Simulation summary

Task: estimate the HSE06 hybrid DFT result for monoclinic ordered Cd₀.₂Hg₀.₂Zn₀.₆Te (Cm, no. 8).
Answer: length of lattice vector a 7.722 Å, b-axis length 4.458 Å and unit-cell edge length c 18.47 Å

Q: What does DFT (PBEsol) give for FePtCu2 (P4mm)?
A: The length of lattice vector a is 2.675 Å, the unit-cell edge length c is 6.931 Å, the D_calc is 12.66 g/cm^3, the mean distance to the closest neighbouring atom is 2.527 Å and the min. internuclear distance is 2.486 Å.

Q: What does DFT (PBEsol) give for Lu_Y (next to 2 As and 4 Se) in cubic AsSe₃Y₄ (Pm3̄m, no. 221) (1 in 16)?
A: The length of lattice vector a is 5.694 Å, the mean dopant–neighbour distance over the 6 closest atoms is 2.813 Å and the relative variation of the volume per atom is -0.420 %.

Q: What does r2SCAN+D3(BJ) give for monoclinic Nb₂S₅SeW (Cm, no. 8)?
A: The length of lattice vector a is 5.731 Å, the b-axis length is 9.901 Å and the unit-cell edge length c is 6.406 Å.

Task: estimate the r2SCAN meta-GGA result for Cu_Co (next to 8 Co, 2 Ta and 2 Ti) in monoclinic Co₇Pt₂TaTi₂ (P2/m, no. 10) (1 in 14).
Answer: length of lattice vector a 5.274 Å, b-axis length 3.612 Å, unit-cell edge length c 8.304 Å, mean dopant–neighbour distance over the 12 closest atoms 2.576 Å and relative variation of the volume per atom 2.568 %

Q: What does r2SCAN meta-GGA give for Lu substituting for W (site 2 of 2) in monoclinic WO3 (P21/c) (1 in 8)?
A: The length of lattice vector a is 7.725 Å, the b-axis length is 7.796 Å, the unit-cell edge length c is 10.78 Å, the mean dopant–neighbour distance over the 6 closest atoms is 2.142 Å and the relative variation of the volume per atom is 6.456 %.

Task: estimate the r2SCAN meta-GGA result for Sc_Sr in tetragonal Ca₂IrLaSr (P4/mmm, no. 123) (25% Sc).
Answer: length of lattice vector a 5.736 Å, unit-cell edge length c 5.492 Å, mean dopant–neighbour distance over the 12 closest atoms 3.872 Å and relative variation of the volume per atom -2.549 %

Q: What does r2SCAN meta-GGA give for HfZrTaSi6 (P2)?
A: The length of lattice vector a is 4.877 Å, the b-axis length is 6.757 Å and the unit-cell edge length c is 4.902 Å.

Task: estimate the HSE06 hybrid DFT result for monoclinic scandium(III) sulfide (C2/c, no. 15).
Answer: length of lattice vector a 6.496 Å, b-axis length 10.95 Å and unit-cell edge length c 6.349 Å

Q: What does r2SCAN+D3(BJ) give for monoclinic AsTe₂ (P2₁, no. 4)?
A: The length of lattice vector a is 4.489 Å, the b-axis length is 11.28 Å and the unit-cell edge length c is 7.580 Å.

Task: estimate the r2SCAN meta-GGA result for S_As in tetragonal As₂Ba₂Ca₂O (I4/mmm, no. 139) (1 in 10).
Answer: length of lattice vector a 4.699 Å, unit-cell edge length c 16.87 Å, mean dopant–neighbour distance over the 9 closest atoms 3.317 Å and relative variation of the volume per atom -1.282 %

Task: estimate the HSE06 hybrid DFT result for C substituting for O (site 1 of 2) in ZnTa2O6 (P42/mnm) (4.17% C).
Answer: length of lattice vector a 4.759 Å, unit-cell edge length c 9.237 Å, mean dopant–neighbour distance over the 3 closest atoms 2.143 Å and relative variation of the volume per atom 1.117 %

Task: estimate the r2SCAN meta-GGA result for Ga_Cd (site 1 of 6) in rhombohedral Cd₆S₂Se₅Zn (R3m, no. 160) (1 in 24).
Answer: length of lattice vector a 4.229 Å, unit-cell edge length c 72.90 Å, mean dopant–neighbour distance over the 4 closest atoms 2.488 Å and relative variation of the volume per atom -0.174 %

Q: What does r2SCAN meta-GGA give for S_Se in tetragonal GaLa₅Se₄ (I4/m, no. 87) (1 in 12)?
A: The length of lattice vector a is 9.733 Å, the unit-cell edge length c is 6.125 Å, the mean dopant–neighbour distance over the 6 closest atoms is 3.020 Å and the relative variation of the volume per atom is -0.690 %.

Task: estimate the r2SCAN meta-GGA result for trigonal Mo₆Ta₂Ti (P3̄1m, no. 162).
Answer: length of lattice vector a 7.735 Å, unit-cell edge length c 2.810 Å, D_calc 11.24 g/cm^3, mean distance to the closest neighbouring atom 2.722 Å and average distance from Ta to its 8 nearest neighbors 2.774 Å

Task: estimate the r2SCAN+D3(BJ) result for triclinic S₇TeVW₃ (P1, no. 1).
Answer: length of lattice vector a 3.216 Å, b-axis length 5.556 Å and unit-cell edge length c 12.90 Å

Task: estimate the r2SCAN meta-GGA result for orthorhombic B₂Ir₂Y (Fddd, no. 70).
Answer: length of lattice vector a 5.814 Å, b-axis length 9.287 Å, unit-cell edge length c 10.79 Å, D_calc 11.29 g/cm^3, mean distance to the closest neighbouring atom 2.245 Å and min. internuclear distance 2.065 Å
Measurements on it find a = 5.751, b = 9.247, c = 10.832 Å (diffraction, on the paper's own axes).

Task: estimate the r2SCAN meta-GGA result for Ca_In in NaCl-type indium phosphide (1 in 16).
Answer: length of lattice vector a 5.511 Å, mean dopant–neighbour distance over the 6 closest atoms 2.883 Å and relative variation of the volume per atom 1.015 %

Q: What does r2SCAN+D3(BJ) give for Ti_Sc (4-fold site) in monoclinic I₃Sc₂ (C2/m, no. 12) (12.5% Ti)?
A: The length of lattice vector a is 18.30 Å, the b-axis length is 3.847 Å, the unit-cell edge length c is 10.33 Å, the mean dopant–neighbour distance over the 4 closest atoms is 2.839 Å and the relative variation of the volume per atom is -1.462 %.

Task: estimate the r2SCAN+D3(BJ) result for Hg_Cd in monoclinic Br₆Cd₂Sn (C2/m, no. 12) (1 in 8).
Answer: length of lattice vector a 17.22 Å, b-axis length 4.083 Å, unit-cell edge length c 8.027 Å, mean dopant–neighbour distance over the 6 closest atoms 2.838 Å and relative variation of the volume per atom 0.171 %

Task: estimate the r2SCAN meta-GGA result for Cr substituting for V in a sheet of HfVS2Se2 (1 in 6).
Answer: length of lattice vector a 3.546 Å, b-axis length 6.125 Å, thickness t measured between outermost atomic centres 3.132 Å, mean dopant–neighbour distance over the 6 closest atoms 2.508 Å and relative change in area per atom -0.020 %

Q: What does r2SCAN meta-GGA give for Ag substituting for Ge (site 1 of 2) in Ge (P43212) (1 in 48)?
A: The length of lattice vector a is 5.969 Å, the unit-cell edge length c is 7.103 Å, the mean dopant–neighbour distance over the 4 closest atoms is 2.561 Å and the relative variation of the volume per atom is 0.518 %.

Task: estimate the r2SCAN+D3(BJ) result for P substituting for S (site 6 of 8) in TiSn3S8 (P3m1) (1 in 24).
Answer: length of lattice vector a 3.601 Å, unit-cell edge length c 23.69 Å, mean dopant–neighbour distance over the 3 closest atoms 2.594 Å and relative variation of the volume per atom -0.135 %

Q: What does r2SCAN meta-GGA give for In_Ga (site 3 of 4) in orthorhombic Ga₆PSb₅ (Pmm2, no. 25) (1 in 24)?
A: The length of lattice vector a is 4.267 Å, the b-axis length is 12.85 Å, the unit-cell edge length c is 6.012 Å, the mean dopant–neighbour distance over the 4 closest atoms is 2.768 Å and the relative variation of the volume per atom is 0.888 %.